Calculations on a (110) slab of BeCoNiGe (F-43m, cubic) (slab thickness = 3.9 Å) with PBEsol yield a density of states within about 0.2 eV of the Fermi level of 0.588 states/eV per atom and a largest spin moment on one atom of 0.000 μB.
Calculations on Ti substituting for Ga (Ti_Ga) in Ag2InGaTe4 (I-4, tetragonal) (on 1 of 5 sublattice sites) with r2SCAN+D3(BJ) yield a net spin moment of the cell of 1 μB and a largest spin moment on one atom of 0.868 μB.
Calculations on a (010) film of Si2N2O (about 8 Å thick) with r2SCAN+D3(BJ) yield an electron affinity of 3.17 eV.
Calculations on YTaO4 (yttrium orthotantalate) (P21/c, monoclinic) with PBE yield a lattice constant a of 7.610 Å, a lattice constant b of 5.348 Å, a lattice constant c of 7.601 Å, a density of 7.249 g/cm³, a mean distance to the nearest neighbour of 2.011 Å and a β of the conventional cell of 98.59 °. As measured, YTaO4 (phase not stated) has a density of 7.5 g/cm³ (Nb-activated phosphor).
Calculations on a sheet of Al5GaSe3S3 with PBE yield an energy of mixing from Ga2SeS and Al2SeS as such sheets of 4.749 meV/atom.
Calculations on a neutral P vacancy (site 4 of 5) in InGa4P5 (Cm) (30-atom cell, from the pure elements) with MACE-MPA-0 (machine-learned potential) yield a formation energy of 2.82 eV.
With r2SCAN+SOC, we obtain for a (100) slab of RuPb2 (P42/mnm, tetragonal) (slab thickness = 6.7 Å) (remark: doubtful: it includes the strain energy of another functional's geometry) a surface energy of 0.91 J/m2.
With PBEsol, we obtain for a (11-20) slab of YNbN2S (P-6m2, hexagonal) (slab thickness = 7.3 Å) an ionization energy of 5.51 eV.
Calculations on SnGe (P63mc, hexagonal) with PET-MAD-S 1.6 (machine-learned potential) yield a bulk modulus of 51 GPa.
Calculations on a neutral Cu antisite on the Zn site (Cu_Zn) in NiCu2Zn (P4/mmm, tetragonal) (biaxially strained by -1.6% in the (001) plane, cell of 32 atoms) with PBEsol yield a mean outward shift of the defect site's first shell of neighbours of -0.013 Å and a largest shift of a host atom of 0.020 Å.
With PBEsol, we obtain for Ti2TaPd3Si2Ge (Pm, monoclinic) a formation energy of -0.76 eV/atom.
Calculations on CaSrF4 (R-3m, rhombohedral) with PBEsol yield a computed widest gap near the Fermi level of 6.847 eV and a computed gap between filled and empty levels of 6.847 eV.
Calculations on GeC3Si12 (R3, rhombohedral) with PBE yield a density of states within about 0.4 eV of the Fermi level of 0.154 states/eV per atom and an energy of mixing from GeSi3 and CSi3 in the R-3 structure of 60.42 meV/atom.
With PBE, we obtain for ZrTa4C5 (Immm, orthorhombic) a density of states within about 0.2 eV of the Fermi level of 0.279 states/eV per atom.
Calculations on Zn substituting for Al (Zn_Al) in Li3Al2 (R-3m, rhombohedral) (with 12.5% zinc) with LDA yield a density of states within about 0.4 eV of the Fermi level of 0.225 states/eV per atom.
Calculations on a (111) slab of PdSe2 (palladium diselenide) (Pa-3, cubic) (slab thickness = 10.9 Å) with PBEsol (remark: doubtful: it includes the strain energy of another functional's geometry) yield a surface energy of 0.74 J/m2.
With r2SCAN+rVV10, we obtain for ThRhAl (P-62m, hexagonal) a density of states within about 0.4 eV of the Fermi level of 0.613 states/eV per atom.
With PET-OMat-S (machine-learned potential), we obtain for a neutral Ga vacancy (site 4 of 6) in Ga6PAs2Sb3 (Pm) (24-atom cell, from the pure elements) a formation energy of 2.83 eV.
Calculations on a substitutional Ga dopant (Ga_Si) in beta-tin elemental silicon (I41/amd, tetragonal) (on 1 of 32 sublattice sites) with PBE yield a substitution energy of 0.19 eV.
Calculations on neutral O at an interstitial site (O_i) in Ta4C3 (R3m, rhombohedral) (periodic cell with 28 atoms) with PBE yield a density of states within about 0.4 eV of the Fermi level of 0.355 states/eV per atom.
With PBE, we obtain for a thin (001)-oriented layer of Ru (elemental ruthenium) (approximately 10 Å thick, with Co on the outermost Ru sites) a density of states within about 0.2 eV of the Fermi level of 1.674 states/eV per atom, a spin polarisation near the Fermi level of -17.42 % and a largest spin moment on one atom of 1.631 μB.
With PBEsol, we obtain for Pt2GeSi (Pm, monoclinic) a density of states within about 0.4 eV of the Fermi level of 0.261 states/eV per atom.
Calculations on Ga2AlPAs2 (Imm2) with PBE yield a mean electron effective mass of 0.07 m_e.
With optB88-vdW, we obtain for Ni3Sn4 (C2/m, monoclinic) (remark: doubtful: it includes the strain energy of another functional's geometry) a formation energy of -0.11 eV/atom. Experiment gives Ni3Sn4 (C2/m) a formation enthalpy of -168 kJ/mol.